When cubic Co3PdMn4 [Im-3m] is calculated with r2SCAN, the formation energy from the elements is -0.17 eV atom⁻¹.

We ran mBEEF on monoclinic SrInGe [C2/m] and found that its computed band gap E_g is 0.00 eV.

When tetragonal LiAgSO4 [I-4] is calculated with revM06, the computed E_g (direct) is 7.247 eV.

When monoclinic SrCa3Sn2O8 [Pm] is calculated with r2SCAN, the average electron effective mass is 0.38 m_e.

When Ag2In2S3Se [C2] is calculated with r2SCAN+SOC, the volume is 25.4 A^3/atom.

We ran LDA on 1T-tantalum diselenide and found that its computed band gap E_g is 0.00 eV. Experiment gives TaSe2 (P63/mmc) a band gap of 0 eV (a metal, no gap).

We ran PBEsol on orthorhombic barium tetrafluorostannate [Amm2] and found that its bulk modulus is 43 GPa.

When tetragonal yttrium orthovanadate [I41/amd] (-1.5% (001) biaxial strain) is calculated with DD-r2SCANH, the computed band gap E_g is 5.51 eV. Experimentally, unstrained YVO4 (I41/amd) has a band gap of 3.8 eV.

We ran LDA on rhombohedral TaW2B6 [R-3m] (-1.5% [11-20] uniaxial strain, lateral dimensions fixed) and found that its near-Fermi-level density of states (DOS, window half-width ≈ 0.2 eV) is 0.303 states/eV per atom.

We ran vdW-DF-C09 on tetragonal Hf3Te2 [I4/mmm] (remark: without LO-TO splitting) and found that its highest-frequency Γ mode without LO–TO splitting is 165 cm⁻¹.

We ran PBEsol on tetragonal Rb2HfBrI5 [I4mm] (remark: doubtful) and found that its m_h* (harmonic average over directions) is 0.681 m_e.

We ran PBEsol+DMFT on cubic TiAl7 [Fm-3m] and found that its computed band gap E_g is 0.00 eV.

When CsBaP [P4/nmm] is calculated with r2SCAN+D3(BJ), the computed band gap E_g is 1.20 eV.

We ran MACE-MPA-0 (machine-learned potential) on monoclinic La3Tl3Se2STe3 [Cm] and found that its bulk modulus is 28 GPa.

When trigonal ordered Hf0.5Zr0.5S2 [P-3m1] is calculated with r2SCAN+D3(BJ), the computed E_g (direct) is 1.833 eV.

When hexagonal titanium nitride [P-62m] is calculated with HSE06, the volume is 10.3 A^3/atom. Experimentally, TiN (Fm-3m) has a volume of 9.51 Å³/atom (diffraction).

When tetragonal Mg2YSi2 [P4/mmm] is calculated with PBEsol, the volume is 19.7 A^3/atom.

We ran r2SCAN on monoclinic KNaLi2Be4SbP3 [Cm] (remark: doubtful) and found that its ⟨ε_∞⟩ is 7.392 and its direction-averaged n(0) is 2.719.

We ran r2SCAN+rVV10 on orthorhombic MgTa2O5 [Cmcm] and found that its near-Fermi-level density of states (DOS, window half-width ≈ 0.4 eV) is 0.123 states/eV per atom.

We ran PBEsol on Be2CdZn3Te6 [P3m1] and found that its average electron effective mass is 0.12 m_e.

When cubic CrIr3 [Pm-3m] (+3% [111] uniaxial strain, lateral dimensions fixed) is calculated with SCAN, the near-Fermi-level density of states (DOS, window half-width ≈ 0.2 eV) is 0.696 states/eV per atom, the average Fermi velocity is 5.677 10⁵ m/s, the spin polarization around the Fermi energy is 38.43 % and the largest atomic spin magnetic moment is 2.429 μB.

When rhombohedral ordered Ge0.5Si0.5C [R3m] (at 10 gigapascals) is calculated with r2SCAN, the ΔV/V is -4.746 %.

We ran PBEsol on hexagonal zirconium monotelluride [P-6m2] and found that its volume is 23.3 A^3/atom. In the lab, it shows a volume of 23.63 Å³/atom (diffraction).

We ran r2SCAN on rhombohedral calcium titanate [R-3] and found that its density is 3.732 g/cc, its average nearest-neighbour interatomic distance is 1.960 Å, its lattice parameter along the a axis is 5.285 Å, its lattice parameter c is 15.01 Å and its avg. NN distance at the Ti site (6 neighbors) is 1.990 Å. In experiments on CaTiO3 (Pnma), the density is 3.98 g/cm³ (298 K).